{"compound": "Au₄AgIn₂Sn", "space_group": "#25", "method": "PET-OMat-S (machine-learned potential)", "energy of formation [eV/atom]": -0.2}
{"compound": "alpha-quartz silica", "method": "r2SCAN meta-GGA", "remark": "doubtful: it includes the strain energy of another functional's geometry", "energy of formation [eV/atom]": -3.1, "lab value": "formation enthalpy -910.9 kJ/mol, or -3.147 eV/atom (low quartz (α-quartz), 298 K)"}
{"compound": "Hf4GaAlC2", "space_group": "P-6m2", "method": "SevenNet-0 (machine-learned potential)", "energy of formation [eV/atom]": -0.8}
{"compound": "Ti7V", "space_group": "P-6m2", "method": "DFT (PBE)", "remark": "doubtful: it includes the strain energy of another functional's geometry", "energy of formation [eV/atom]": 0.1}
{"compound": "hexagonal Mn5Si3", "space_group": "P63/mcm", "method": "vdW-DF-C09", "remark": "doubtful", "energy of formation [eV/atom]": -0.4, "lab value": "formation enthalpy -200.83 kJ/mol (298 K)"}
{"compound": "WMoS₂Te₂", "space_group": "#6", "method": "PBE+D3(BJ)", "energy of formation [eV/atom]": -0.5}
{"compound": "Cr3Si-type triniobium aluminide", "method": "DFT (PBE)", "remark": "doubtful: it includes the strain energy of another functional's geometry", "energy of formation [eV/atom]": -0.2, "lab value": "formation enthalpy -77 kJ/mol (powder, 298 K, Knudsen effusion vapour pressure)"}
{"compound": "theta-Ni2Si", "space_group": "P63/mmc", "method": "DFT (PBEsol)", "energy of formation [eV/atom]": -0.6, "lab value": "Ni2Si (Pnma): formation enthalpy -141 kJ/mol (thermochemical value of Oelsen and Samson-Himmelstjerna)"}
{"compound": "CuS2", "space_group": "Pa-3", "system": "started as Pa-3", "method": "DFT-LDA", "remark": "doubtful: it includes the strain energy of another functional's geometry", "energy of formation [eV/atom]": -0.3}
{"compound": "SrCeH₆", "space_group": "#166", "method": "DFT (PBEsol)", "energy of formation [eV/atom]": -0.5}
{"compound": "Ni₄S₅F₃", "space_group": "#44", "method": "DFT (PBE)", "energy of formation [eV/atom]": -0.5}
{"compound": "CaZn3O4", "space_group": "Pm", "method": "LAK", "remark": "doubtful: it includes the strain energy of another functional's geometry", "energy of formation [eV/atom]": -2.1}
{"compound": "cadmium germanium nitride (CdGeN₂)", "space_group": "#156", "method": "PET-MAD-S 1.6 (machine-learned potential)", "energy of formation [eV/atom]": 0.2}
{"compound": "ordered Sn₀.₄Si₀.₁Ge₀.₅", "space_group": "#44", "method": "LAK", "remark": "doubtful: it includes the strain energy of another functional's geometry", "energy of formation [eV/atom]": 0.1}
{"compound": "Hg4SSeTe2", "space_group": "P3m1", "method": "MACE-MPA-0 (machine-learned potential)", "energy of formation [eV/atom]": -0.2}
{"compound": "CuAu-ordered InGaP2", "space_group": "P-4m2", "method": "DFT (PBEsol)", "energy of formation [eV/atom]": -0.3}
{"compound": "B1 magnesium telluride", "system": "P3221 before optimization", "method": "DFT (PBEsol)", "energy of formation [eV/atom]": -0.8, "lab value": "MgTe (wurtzite, P63mc): formation enthalpy -209.2 kJ/mol (298 K)"}
{"compound": "ordered Sc₀.₇₅In₀.₂₅N", "space_group": "#221", "method": "r2SCAN meta-GGA", "energy of formation [eV/atom]": -1.6}
{"compound": "InB3N2As2", "space_group": "P3m1", "method": "SevenNet-0 (machine-learned potential)", "remark": "doubtful: it includes the strain energy of another functional's geometry", "energy of formation [eV/atom]": 0.6}
{"compound": "Mn₃FeF₈", "space_group": "#10", "method": "AM05", "energy of formation [eV/atom]": -2.2}
{"compound": "CoFe", "space_group": "#166", "method": "DFT-LDA", "remark": "doubtful: it includes the strain energy of another functional's geometry", "energy of formation [eV/atom]": 0.1}
{"compound": "WCrP₂I₂", "space_group": "#187", "method": "rev-vdW-DF2", "energy of formation [eV/atom]": 0.2}
{"compound": "La₂GaScO₆", "space_group": "#148", "method": "MACE-MPA-0 (machine-learned potential)", "energy of formation [eV/atom]": -3.3}
{"compound": "KCaZrTaO₆", "space_group": "#216", "method": "AM05", "energy of formation [eV/atom]": -3.1}